{"formula": "triphylite (LiFePO4)", "case": "-3% biaxial strain in the (001) plane", "xc": "GGA-PBEsol", "remark": "not the ground state", "unit-cell parameter a [Å]": 9.923, "unit-cell parameter b [Å]": 5.786, "c lattice constant [Å]": 4.780, "calculated density [g/cm3]": 3.818, "average nearest-neighbour interatomic distance [Å]": 1.683, "minimum first-shell coordination distance d_min of P [Å]": 1.530, "measured": "LiFePO4 (Pnma): a = 10.316, b = 6.01, c = 4.699 Å (293 K, diffraction, on the paper's own axes); unstrained LiFePO4 (triphyline, Pnma): density 3.58 g/cm³ (Fe end member, specific gravity)"}
{"formula": "C3 Hf4 N1", "sg": "Cmmm", "case": "+1.5% uniaxial strain along [100]", "xc": "GGA-PBEsol", "unit-cell parameter a [Å]": 6.575, "unit-cell parameter b [Å]": 9.137, "c lattice constant [Å]": 3.226, "calculated density [g/cm3]": 13.09, "average nearest-neighbour interatomic distance [Å]": 2.284, "minimum first-shell coordination distance d_min of Hf [Å]": 2.284}
{"formula": "Cr1 O4 Pb1 Rb1", "sg": "Pnma", "xc": "PBE+U", "unit-cell parameter a [Å]": 7.997, "unit-cell parameter b [Å]": 5.843, "c lattice constant [Å]": 10.71}
{"formula": "Ni2 Pd3 Pt1 Si3", "sg": "Amm2", "case": "+3% uniaxial strain along [100]", "xc": "GGA-PBEsol", "unit-cell parameter a [Å]": 3.626, "unit-cell parameter b [Å]": 10.43, "c lattice constant [Å]": 6.216, "calculated density [g/cm3]": 10.12, "average nearest-neighbour interatomic distance [Å]": 2.352, "minimum first-shell coordination distance d_min of Ni [Å]": 2.282}
{"formula": "Ag1 Nb1 S3", "sg": "R3c", "case": "+1.2% uniaxial strain along [1-100]", "xc": "GGA-PBEsol", "unit-cell parameter a [Å]": 6.385, "c lattice constant [Å]": 16.86, "calculated density [g/cm3]": 5.021, "average nearest-neighbour interatomic distance [Å]": 2.360, "minimum first-shell coordination distance d_min of Nb [Å]": 2.315, "maximum first-shell bond length around niobium [Å]": 2.634}
{"formula": "monoclinic HfO2", "sg": "P21/c", "xc": "GGA-PBE", "unit-cell parameter a [Å]": 5.167, "unit-cell parameter b [Å]": 5.218, "c lattice constant [Å]": 5.343, "calculated density [g/cm3]": 9.847, "average nearest-neighbour interatomic distance [Å]": 2.094, "angle between the a and c axes of the conventional cell [°]": 99.73, "measured": "a = 5.117, b = 5.175, c = 5.291 Å (on the paper's own axes), density 10.108 g/cm³ (monoclinic, baddeleyite type, 298 K, X-ray density)"}
{"formula": "ordered Cd0.5Zn0.5O", "sg": "P-4m2", "case": "-2.4% biaxial strain in the (001) plane", "xc": "GGA-PBEsol", "unit-cell parameter a [Å]": 3.285, "c lattice constant [Å]": 5.083, "calculated density [g/cm3]": 6.351, "average nearest-neighbour interatomic distance [Å]": 2.029, "minimum first-shell coordination distance d_min of O [Å]": 1.977, "maximum first-shell bond length around oxygen [Å]": 2.186}
{"formula": "Bi1 O3 Ti1", "sg": "R-3", "xc": "PBE+D3(BJ)", "unit-cell parameter a [Å]": 5.401, "c lattice constant [Å]": 16.08, "calculated density [g/cm3]": 7.476, "average nearest-neighbour interatomic distance [Å]": 1.999}
{"formula": "cubic CsPbBr3", "sg": "Pm-3m", "xc": "GGA-PBE", "unit-cell parameter a [Å]": 6.010, "calculated density [g/cm3]": 4.434, "average nearest-neighbour interatomic distance [Å]": 3.254, "minimum first-shell coordination distance d_min of Cs [Å]": 4.250, "maximum first-shell bond length around cesium [Å]": 4.250, "measured": "a = 5.874 Å (cubic perovskite); CsPbBr3 (orthorhombic, Pnma): density 4.87 g/cm³ (300 K)"}
{"formula": "Cr1 Se2", "sg": "P-3m1", "case": "+1.5% biaxial strain in the (0001) plane", "xc": "rev-vdW-DF2", "unit-cell parameter a [Å]": 3.539, "c lattice constant [Å]": 5.569, "calculated density [g/cm3]": 5.773, "average nearest-neighbour interatomic distance [Å]": 2.489, "minimum first-shell coordination distance d_min of Se [Å]": 2.489, "maximum first-shell bond length around selenium [Å]": 2.489, "measured": "unstrained Cr1 Se2 (octahedral coordination, P-3m1): a = 3.399, c = 5.915 Å"}
{"formula": "B4 Ce2 Pt3 Ru3", "sg": "P6/mmm", "case": "+0.75% uniaxial strain along [0001]", "xc": "GGA-PBEsol", "unit-cell parameter a [Å]": 5.640, "c lattice constant [Å]": 5.865, "calculated density [g/cm3]": 12.46, "average nearest-neighbour interatomic distance [Å]": 2.267, "minimum first-shell coordination distance d_min of Ce [Å]": 2.711, "maximum first-shell bond length around cerium [Å]": 2.711}
{"formula": "B2 C2 In1 Na1", "sg": "P-3m1", "case": "at 3 GPa", "xc": "GGA-PBEsol", "unit-cell parameter a [Å]": 2.808, "c lattice constant [Å]": 9.276, "calculated density [g/cm3]": 4.809, "average nearest-neighbour interatomic distance [Å]": 1.985, "minimum first-shell coordination distance d_min of C [Å]": 1.622, "maximum first-shell bond length around carbon [Å]": 1.622}